Crystal & Symmetry & System & Method & Result & experiment \\
\hline
Ga6Se7 & P21/m & at 2 GPa & DFT (PBEsol) & largest Se–ligand distance in the first coordination shell 2.710 Å; ΔV/V_0 -3.693 % & - \\
Si & - & - & MS2 & average volume per atom 20.1 Å3/atom & volume 20.02 Å³/atom (diffraction) \\
Zr3AlN & Cmcm & - & LAK & calculated band gap E_g 0.00 eV & - \\
Hg-1223 (HgBa2Ca2Cu3O8) & - & (001) plane strained biaxially by +0.5% & PET-OMAD-S (machine-learned potential) & energy difference ΔE with respect to the unstrained lattice 0.620 meV per atom; average of the two in-plane principal stresses (tension taken as positive) 1.346 GPa & - \\